ordered Mg₀.₅Zn₀.₅O [P3m1, trigonal] was studied in PBE+D3, where its electron effective mass equals 0.26 m0.

Ti [Fm3̄m, cubic] was studied in r2SCAN, where its second-order elastic constant C44 equals 67.11 GPa, its polycrystalline Poisson's ratio ν (Hill average) equals 0.344, its aggregate compressional wave velocity VP equals 6.032 km s⁻¹, its polycrystalline transverse sound velocity equals 2.940 km s⁻¹ and its Debye characteristic temperature from elastic data equals 379.8 K. In experiments on Ti (P63/mmc), the Poisson's ratio is 0.34 (>99% purity) and the transverse speed of sound is 3.12 km/s (at room temperature). In experiments on Ti (hcp, P63/mmc), the Debye temperature is 425 K (calorimetric, low-temperature limit, critically evaluated). In experiments on Ti (phase not stated), the longitudinal speed of sound is 6070 m/s (polycrystal, 293 K, isotropic, unbounded solid).

pyrite-type RuS2 [Pa-3] was studied in PBE, where its calculated smallest valence-to-conduction band gap at the same k-point equals 0.778 eV. Measurements on it find a smallest direct gap of 1.85 eV.

Mg2GeO4 [Fd-3m] was studied in LDA, where its cell volume per atom equals 9.9 Å³/atom. Experimentally, it has a volume of 10.01 Å³/atom (diffraction).

Within RPBE, B2 CoAl [Pm3̄m, cubic] (ε_[111] = +1%, uniaxial) is found to have a mean density of states in a window of roughly ±0.2 eV centred on EF of 0.469 states/eV per atom, an avg. Fermi velocity vF of 2.929 10⁵ m/s, a strain energy of 1.198 meV/atom and a uniaxial stress (tension positive) of 3.094 GPa.

Within PBEsol, Ba₂MnCdO₄ [P4/mmm, tetragonal] (-2.4% biaxial strain parallel to (001)) is found to have a lattice parameter a of 3.760 Å, a unit-cell parameter c of 9.372 Å, a ρ of 6.342 g/cm^3, an average nearest-neighbor distance of 2.199 Å, a minimum first-shell coordination distance d_min of O of 1.880 Å and a longest O–X distance (X = first-shell neighbor) of 1.952 Å.

A two-dimensional (2D) nanosheet of CoMoS₂Se₂ was studied in HSE06, where its calculated bandgap energy equals 0.00 eV.

Within r2SCAN, Ti₂IrPdSi₄ [Pm, monoclinic] (-3% biaxial strain parallel to (001)) is found to have a longest Si–X distance (X = first-shell neighbor) of 3.166 Å and a (001) out-of-plane strain of 5.439 %.

ZnTe was studied in MS2, where its calculated bandgap energy equals 1.61 eV. As measured, it has a band gap of 2.25 eV (zinc blende).

Within LDA, RhPt₂Pd₂Au₃ [P2/m, monoclinic] (-3% biaxial strain parallel to (001)) (remark: doubtful) is found to have a mean density of states in a window of roughly ±0.2 eV centred on EF of 1.229 states/eV per atom and a largest atomic spin magnetic moment of 0.000 Bohr magnetons.

MnReO₃F₂ [Cmcm, orthorhombic] was studied in PBE+U, where its lattice parameter a equals 3.746 Å, its b lattice parameter equals 10.37 Å and its unit-cell parameter c equals 9.945 Å.

Within GW (G0W0@PBE), wurtzite GaAs [P6₃mc, hexagonal] is found to have a calculated smallest valence-to-conduction band gap at the same k-point of 0.904 eV. As measured, GaAs (F-43m) has a band gap of 1.43 eV (bulk).

Within LDA, Al₃AsP₂ [P3m1, trigonal] is found to have a hole conductivity effective mass (directional harmonic mean) of 0.311 m0, a G_VRH of 47.06 GPa, a Hill-averaged Young's modulus of 118.9 GPa, a second-order elastic constant C11 of 155.6 GPa and a second-order elastic constant C12 of 52.60 GPa.

Within GFN1-xTB (tight binding), nevskite (BiSe) (-4.5% (0001) biaxial strain, out-of-plane dimension fixed) is found to have a strain energy of 58.59 meV/atom and a ⟨σ∥⟩ (tension positive) of -8.874 GPa.

Within PET-OMAD-S (machine-learned potential), Sc₅N₄P [C2/m, monoclinic] is found to have a lowest zone-center optical phonon frequency (negative if imaginary) of 134.5 cm⁻¹.

Na₆ZnSn₂ [C2/m, monoclinic] (+2.4% biaxial strain parallel to (010)) was studied in PBEsol, where its mean density of states in a window of roughly ±0.2 eV centred on EF equals 0.132 states/eV per atom, its strain energy equals 3.381 meV/atom and its ⟨σ∥⟩ (tension positive) equals 0.865 GPa.

Within PBEsol, Y₂O₃ [P3̄m1, trigonal] (at the lattice parameters of La₂O₃) is found to have a lowest zone-center optical phonon frequency (negative if imaginary) of -71.55 cm⁻¹, an average high-frequency dielectric constant of 4.498, a zero-frequency electronic refractive index (directional average) of 2.121 and an optical birefringence (extraordinary minus ordinary) of -0.008. In the lab, unstrained Y2O3 (Ia-3) shows an electronic permittivity of 3.64 and a refractive index of 1.97 (at 500 nm, bulk reference value).

Ta₂O₅ [Pmmn, orthorhombic] was studied in HSE06+D3(BJ), where its calculated smallest valence-to-conduction band gap at the same k-point equals 4.524 eV. As measured, Ta2O5 (Amm2) has a band gap of 4.0 eV (powder, diffuse reflectance).

Within MACE-MPA-0+D3(BJ) (machine-learned potential), HfGeSi2O8 [C2] is found to have a lowest zone-center optical phonon frequency (negative if imaginary) of 60.08 cm⁻¹.

A sheet of Ga2SeS was studied in HSE06@PBE (remark: doubtful), where its EA equals 3.45 eV.

Mg3Mn3B4O12 [R3] was studied in PBE+U, where its lattice parameter a equals 8.361 Å and its unit-cell parameter c equals 12.55 Å.

Sb₂PCl [P3m1, trigonal] (P = 1.5 GPa) was studied in PBEsol, where its volume strain εV equals -3.131 %.

Within PET-OMAD-S (machine-learned potential), NbSiC2 [R3m] (+1.5% uniaxial strain along [1-100]) is found to have a cell volume per atom of 12.3 Å³/atom.

YSi2 [P6/mmm] was studied in rSCAN, where its cell volume per atom equals 19.0 Å³/atom. As measured, it has a volume of 17.71 Å³/atom (diffraction).